Calculations on the (110) surface plane of Pd2Au3Sn2 (C2/m) (9.8 Å film) with DFT-HSE06 (remark: doubtful: it includes the strain energy of another functional's geometry) yield a surface energy σ of 0.85 J m⁻².
With vdW-DF-C09, we obtain for the (010) surface plane of TlCdSb (Pnma) (4.9 Å film) an ionization energy of 3.81 eV.
With DFT-r2SCAN, we obtain for FeRh2Co (I-4m2) a net magnetic moment μ of 1.54 μB per atom.
Calculations on the (101) surface plane of magnesium indium selenide (I-42m) (5.2 Å film) with r²SCAN+SOC yield a computed lowest direct bandgap of 2.037 eV.
Calculations on the (010) surface plane of Cd2HgZn2S5 (Cm) (4.0 Å film) with r²SCAN+D3(BJ)-ATM yield an ionization energy of 6.09 eV.
With DFT-HSE06, we obtain for the (110) surface of Pb2SeTe (P2/m) (3.8 Å film) an average nearest-neighbour interatomic distance of 2.832 angstrom, a geometric slab thickness excluding atomic radii of 3.236 angstrom and a shortest interatomic distance d_min of 2.671 angstrom.
With DFT-PBEsol, we obtain for lead telluride (P6_3/mmc) an enthalpy of formation of -0.33 eV/atom. In the lab, PbTe (Fm-3m) shows a formation enthalpy of -70.6 kJ/mol (at 298 K).
Calculations on the (10-10) surface of Al3PAs2 (P63mc) (10.3 Å film) with DFT-r2SCAN yield an ionization energy of 5.62 eV.
With DFT-PBEsol, we obtain for the (100) surface plane of CaAl4 (I4/mmm) (6.4 Å film) a workfunction of 4.14 eV.
With r²SCAN+rVV10, we obtain for B6P5N (P-62m) a volume of 15.9 Å³/atom.
Calculations on the (001) surface plane of ScHfAg (Pnma) (6.0 Å film) with DFT-r2SCAN yield a workfunction of 3.67 eV.
With vdW-DF, we obtain for a V_Zn^{×} center in Rb2CdZn2S4 (C2/m) (36-atom cell, from the pure elements) (remark: doubtful: it includes the strain energy of another functional's geometry) an E_f of 3.05 eV.
Calculations on a Sn_Ga center (site 2 of 2) in ordered Sc0.5Ga0.5N (Cm) (1 in 8) with DFT-r2SCAN yield a computed width of the largest electronic gap close to E_F of 2.087 eV and a computed energy of the lowest unoccupied state relative to the highest occupied state of 0.000 eV.
Calculations on TiMo3Se2Te6 (P3m1) with vdW-DF-C09 yield an electronic density of states near the Fermi level (within about 0.4 eV) of 0.278 states/eV per atom.
Calculations on Hf4FeSi (P4/mcc) with DFT-PBEsol yield a volume of 18.0 Å³/atom.
With r²SCAN+rVV10+SOC, we obtain for Li2TeI6 (R-3) a CBM effective mass of 1.84 mₑ.
With DFT-r2SCAN, we obtain for a S_I center in SrCaNI (P6_3mc) (1 in 8) a cell spin magnetic moment of 1 Bohr magnetons and a largest atomic spin magnetic moment of 0.381 Bohr magnetons.
With HSE12s, we obtain for the (110) surface plane of TiRu2Ni3Al4 (P4mm) (6.3 Å film) a workfunction of 4.63 eV.
With PET-OMat-S+D3(BJ) (machine-learned potential), we obtain for mercury selenide (Pnma) a volume of 26.4 Å³/atom. In experiments on HgSe (F-43m), the volume is 28.07 Å³/atom (diffraction).
With PBEsol0, we obtain for Cd2ZnS2Se (Cm) a computed width of the largest electronic gap close to E_F of 2.409 eV and a computed energy of the lowest unoccupied state relative to the highest occupied state of 2.409 eV.
Calculations on BaPb2Zr3O9 (C2) with DFT-PBEsol yield a ΔE_mix vs. Amm2 PbZrO3 and Amm2 BaZrO3 of 2.149 meV per atom.
Calculations on Cu substituting for Pt (next to 2 Mo, 6 Ni and 4 Pt) in MoPt6Ni5 (Cmmm) (1 in 18) with DFT-HSE06 (remark: doubtful: the cells may be in different spin or electronic states, so their differences needn't come from the stated change) yield an electronic density of states near the Fermi level (within about 0.4 eV) of 0.354 states/eV per atom, a DOS spin polarization near E_F of -5.39 %, a cell spin magnetic moment of 17.44 Bohr magnetons and a largest atomic spin magnetic moment of 1.367 Bohr magnetons.
With DFT-PBEsol, we obtain for a Mg_Al^{×} center in Mg4La5Al (P4/mmm) (40-atom cell) an electronic density of states near the Fermi level (within about 0.4 eV) of 0.958 states/eV per atom.
With optB86b-vdW, we obtain for a H_i^{×} center in Pt7Cu5 (Pmm2) (36-atom cell) an electronic density of states near the Fermi level (within about 0.4 eV) of 0.726 states/eV per atom.